Compound	Symmetry	Case	Functional	Remark	Cell volume per atom [Å^3/atom]	measured
Ge$_3$Pt$_2$Ti	Pm	-	r²SCAN	-	16.9	-
MgCu4Zn2Ga	P4/mmm	-	MACE-MPA-0 (machine-learned potential)	-	13.6	-
CdO$_2$S$_2$Zn$_3$	C2	-	r²SCAN	-	16.3	-
As$_2$Se$_3$	P$\bar{3}$m1	-	PBEsol+D3	-	23.1	As2Se3 (P21/c): volume 25.62 Å³/atom (diffraction)
Cd$_2$P$_3$SbSn$_2$	C2	-	PET-OMat-S (machine-learned potential)	-	28.5	-
InNi$_6$Ta	P4/mmm	-	r²SCAN	-	12.3	-
3R-MoSe$_2$	R3m	-	HSE06+D3	-	20.1	-
HSTl	P$\bar{1}$	-	rVV10	-	23.9	-
B$_4$Lu$_3$Y	Cm	-	PET-OMAD-S (machine-learned potential)	-	16.1	-
GeRh$_2$Ti	I4/mmm	-	HISS	-	13.7	-
Al$_3$RhSc$_3$Si$_2$	P$\bar{6}$2m	-	MACE-MPA-0 (machine-learned potential)	-	17.0	-
O$_6$PdPt$_2$Sr	Cmmm	ε$_{biax}$ = +4.5% in the (100) plane	r²SCAN	-	13.0	-
As$_4$Ba$_3$Zn$_2$	C2/m	-	HSE	-	28.2	volume 28.08 Å³/atom (296 K, diffraction)
YVB4	P6/mmm	-	r²SCAN	-	9.7	-
AsGeNb	P4/nmm	-	rSCAN	-	17.0	-
MoTa$_3$W$_2$	Cmmm	-	HSE	-	16.7	-
BaO$_{18}$Pb$_2$V$_6$	C2	-	HISS	-	15.1	-
AsGaInSb	Pmm2	-3% uniaxial strain parallel to [100]	GGA-PBEsol	-	28.0	-
Ge$_3$SiV$_4$Zr$_4$	I4mm	-	HSE	-	16.5	-
MoS$_4$Zr	Pm	-	rVV10	-	20.3	-
BaCaCl$_2$SiSr	Imm2	-	HSE	-	32.7	-
GeMoNi	Pnma	-	MACE-MPA-0 (machine-learned potential)	-	13.5	-
β-HgS	-	-	TPSS	-	27.1	volume 25.05 Å³/atom (diffraction)
CaO$_4$W	I4$_1$/a	+1.5% uniaxial strain parallel to [001]	GGA-PBEsol	-	12.9	unstrained CaO4W (I41/a): volume 13.04 Å³/atom (298 K, diffraction)
NaZnCdGaO4	I-4	-	r2SCAN+rVV10	doubtful: it relaxed to a cell whose proportions differ from the given one's by over 8%	13.0	-
Ba$_2$CuP$_2$Pd	Amm2	-	GGA-PBEsol	-	23.0	-
Mo$_3$Ni$_2$Ta	Fmm2	-	SevenNet-l3i5 (machine-learned potential)	-	14.5	-
SSiTe	R$\bar{3}$m	-	HSE06+D3(BJ)	-	21.0	-
GaNi$_4$Sc	Cmmm	-	HSEsol	-	12.7	-
CuInNi$_2$	I$\bar{4}$m2	-	LDA	-	12.3	-
Ga$_2$Na$_2$OSe$_3$	C2	-	SevenNet-0 (machine-learned potential)	-	23.2	-
Mg2Y6Ga3Si	I4mm	-0.8% biaxial strain in the (001) plane	HSE	-	23.7	-